formula  symmetry  case  theory  remark  result  experiment
NiB2O4  C2/c  -  HSE06 hybrid DFT  not the ground state  calculated widest band gap in the vicinity of the Fermi level 5.000 eV; calculated highest occupied to lowest unoccupied eigenvalue gap 5.000 eV; maximum local spin moment 1.742 Bohr magnetons  -
monoclinic Pb₄SeTe₃  Pm, #6  Sn(Pb) center (site 3 of 4), 1 in 16  r2SCAN0  -  calculated widest band gap in the vicinity of the Fermi level 1.215 eV; calculated highest occupied to lowest unoccupied eigenvalue gap 1.215 eV  -
orthorhombic CrMg₂SrN₄  Pmn2₁, #31  S(N) center (site 1 of 3), 1 in 16  DSH  -  calculated widest band gap in the vicinity of the Fermi level 3.203 eV; calculated highest occupied to lowest unoccupied eigenvalue gap 3.203 eV; total magnetic moment per cell 1 Bohr magnetons; maximum local spin moment 1.101 Bohr magnetons  -
tetragonal MgC₂  P4₂/mnm, #136  -  DD-PBE0  -  calculated widest band gap in the vicinity of the Fermi level 4.581 eV; calculated highest occupied to lowest unoccupied eigenvalue gap 4.581 eV  -
CaCO₃-IIIb  -  neutral V(C) center (site 2 of 2), 40-atom cell  HSE06 hybrid DFT  -  calculated widest band gap in the vicinity of the Fermi level 5.310 eV; calculated highest occupied to lowest unoccupied eigenvalue gap 5.310 eV  -
tetragonal VTa₂O₆  P4₂/mnm, #136  Te(Ta) center, 1 in 8  HSE06 hybrid DFT  not the ground state  calculated widest band gap in the vicinity of the Fermi level 0.424 eV; calculated highest occupied to lowest unoccupied eigenvalue gap 0.268 eV; total magnetic moment per cell 11 Bohr magnetons; maximum local spin moment 2.538 Bohr magnetons  -
orthorhombic ZnMgO₂  Pmm2, #25  neutral V(O) center (site 2 of 6), 32-atom cell  r2SCAN meta-GGA  -  calculated widest band gap in the vicinity of the Fermi level 2.323 eV; calculated highest occupied to lowest unoccupied eigenvalue gap 2.323 eV  ZnMgO2 (alloy, P63mc): band gap 4.5 eV (film)
monoclinic Al₂GaIn₃P₆  Pm, #6  -  rMGGAC  -  calculated widest band gap in the vicinity of the Fermi level 2.062 eV; calculated highest occupied to lowest unoccupied eigenvalue gap 2.062 eV  -
rhombohedral TaKO₃  R-3, #148  neutral V(K) center, 40-atom cell  B3LYP  doubtful: the moment doesn't fit the electron count, so bands are partly filled on this k-mesh  calculated widest band gap in the vicinity of the Fermi level 5.761 eV; calculated highest occupied to lowest unoccupied eigenvalue gap 0.000 eV; total magnetic moment per cell 0.750 Bohr magnetons; maximum local spin moment 0.061 Bohr magnetons  undoped TaKO3 (perovskite, Pm-3m): band gap 3.6 eV
orthorhombic Al₂Ga₅InN₈  C222, #21  -  HSE06 hybrid DFT  -  calculated widest band gap in the vicinity of the Fermi level 3.016 eV; calculated highest occupied to lowest unoccupied eigenvalue gap 3.016 eV  -
monoclinic Ga₄In₄Se₅Te₃  Pm, #6  -  DFT-LDA  -  calculated widest band gap in the vicinity of the Fermi level 0.204 eV; calculated highest occupied to lowest unoccupied eigenvalue gap 0.204 eV  -
tetragonal Th₂NBiO  I-4m2, #119  C(N) center, 1 in 5  HSE06 hybrid DFT  -  calculated widest band gap in the vicinity of the Fermi level 0.812 eV; calculated highest occupied to lowest unoccupied eigenvalue gap 0.000 eV  -
Li14P2N6O3  P-3  neutral O interstitial, 25-atom cell  r2SCAN0  -  calculated widest band gap in the vicinity of the Fermi level 6.500 eV; calculated highest occupied to lowest unoccupied eigenvalue gap 6.500 eV  -
orthorhombic PtCs₂SSe  Imm2, #44  -  v2-sregTM  -  calculated widest band gap in the vicinity of the Fermi level 1.276 eV; calculated highest occupied to lowest unoccupied eigenvalue gap 1.276 eV  -
Cd3ZnTe4  Pm  Hg substituting for Cd (site 1 of 3), 1 in 12  HSE06 hybrid DFT  -  calculated widest band gap in the vicinity of the Fermi level 1.487 eV; calculated highest occupied to lowest unoccupied eigenvalue gap 1.487 eV  -
tetragonal Zn₂Ba₂AsSbF₂  P4mm, #99  -  HSE06 hybrid DFT  -  calculated widest band gap in the vicinity of the Fermi level 0.531 eV; calculated highest occupied to lowest unoccupied eigenvalue gap 0.531 eV  -
monoclinic PtGeS₂Se  C2/m, #12  P(S) center (2-fold site), 12.5% P  r2SCAN+rVV10  -  calculated widest band gap in the vicinity of the Fermi level 0.362 eV; calculated highest occupied to lowest unoccupied eigenvalue gap 0.337 eV  -
monoclinic AlGa₃In₃Sb₇  Cm, #8  -  HSE06 hybrid DFT  -  calculated widest band gap in the vicinity of the Fermi level 0.318 eV; calculated highest occupied to lowest unoccupied eigenvalue gap 0.318 eV  -
alpha-quartz GeO2  P3121  Fe substituting for Ge, 1 in 9  HSE06 hybrid DFT  -  calculated widest band gap in the vicinity of the Fermi level 2.394 eV; calculated highest occupied to lowest unoccupied eigenvalue gap 2.394 eV; total magnetic moment per cell 4 Bohr magnetons; maximum local spin moment 3.230 Bohr magnetons  undoped GeO2 (hexagonal, quartz type, P3121): band gap 6.6 eV
tetragonal Zn₂HgSeTe₂  I-4m2, #119  -  LAK  -  calculated widest band gap in the vicinity of the Fermi level 0.866 eV; calculated highest occupied to lowest unoccupied eigenvalue gap 0.866 eV  -
triclinic Zn₄Hg₂S₃Se₃  P1, #1  neutral V(Zn) center (site 1 of 4), 24-atom cell  sX-LDA  doubtful: a hybrid seldom loses a moment, so this one has probably kept a false state from its start  calculated widest band gap in the vicinity of the Fermi level 1.500 eV; calculated highest occupied to lowest unoccupied eigenvalue gap 0.000 eV; total magnetic moment per cell 0.000 Bohr magnetons; maximum local spin moment 0.011 Bohr magnetons  -
FrNa2SbS4  I-42m  -  DSH  -  calculated widest band gap in the vicinity of the Fermi level 4.749 eV; calculated highest occupied to lowest unoccupied eigenvalue gap 4.749 eV  -
triclinic Pb₅Mg₂Se₇  P-1, #2  -  vdW-DF-cx  -  calculated widest band gap in the vicinity of the Fermi level 0.685 eV; calculated highest occupied to lowest unoccupied eigenvalue gap 0.685 eV  -
rhombohedral TaInMn₂O₆  R3, #146  -  DFT-LDA  -  calculated widest band gap in the vicinity of the Fermi level 1.241 eV; calculated highest occupied to lowest unoccupied eigenvalue gap 1.241 eV  -
trigonal Sn₂Hf₂S₅Se₃  P3m1, #156  Cl(S) center (site 4 of 5), 1 in 15  HSE06+D3(BJ)  doubtful  calculated widest band gap in the vicinity of the Fermi level 0.967 eV  -
monoclinic InNaK₂As₂  C2/c, #15  Ge(As) center, 1 in 8  r2SCAN+D3(BJ)  -  calculated widest band gap in the vicinity of the Fermi level 0.519 eV; calculated highest occupied to lowest unoccupied eigenvalue gap 0.519 eV  -
Cs2NaBiCl6  Fm-3m  Br substituting for Cl, 1 in 18  HISS  -  calculated widest band gap in the vicinity of the Fermi level 5.006 eV; calculated highest occupied to lowest unoccupied eigenvalue gap 5.006 eV  undoped Cs2NaBiCl6 (Fm-3m): optical gap 3.42 eV (UV-vis absorption)
In7GaTe2Se6  Pm  -  HSE06+D3(BJ)  -  calculated widest band gap in the vicinity of the Fermi level 0.913 eV; calculated highest occupied to lowest unoccupied eigenvalue gap 0.913 eV  -
trigonal Al₂InPAs₂  P3m1, #156  -  HISS  -  calculated widest band gap in the vicinity of the Fermi level 1.931 eV; calculated highest occupied to lowest unoccupied eigenvalue gap 1.931 eV  -
orthorhombic AlGa₅InP₇  Imm2, #44  Zn(Ga) center (site 3 of 5), 1 in 10  HSE06 hybrid DFT  -  calculated widest band gap in the vicinity of the Fermi level 1.748 eV; calculated highest occupied to lowest unoccupied eigenvalue gap 0.000 eV  -
triclinic AgSe₂O₅  P-1, #2  -  HSE06+D3(BJ)  doubtful: the cells may be in different spin or electronic states, so their differences needn't come from the stated change  calculated widest band gap in the vicinity of the Fermi level 2.219 eV; calculated highest occupied to lowest unoccupied eigenvalue gap 0.000 eV  -
SrAuO2  C2/m  S substituting for O (4-fold site), 1 in 12  r2SCAN meta-GGA  -  calculated widest band gap in the vicinity of the Fermi level 1.660 eV; calculated highest occupied to lowest unoccupied eigenvalue gap 1.660 eV  -